Si5CGe4 (I-4m2), at 12 GPa / DFT-r2SCAN / volume change: -9.539 %
TaBa₃N₃ (Cmcm, #63) / DFT-PBEsol (remark: without LO-TO splitting) / highest Γ-point phonon frequency: 765 cm⁻¹
Al₂InScN₄ (I4̄, #82) / DD-r2SCANH / calculated direct gap Eg,dir: 4.401 eV
KSbS₂ (C2/c, #15), uniaxial ε_[010] = +1.5%, ε⊥ = 0 / B1WC / calculated direct gap Eg,dir: 2.503 eV [experimental value: unstrained KSbS2 (C2/c): band gap 1.67 eV (polycrystal, 300 K, database entry flagged as not calculated)]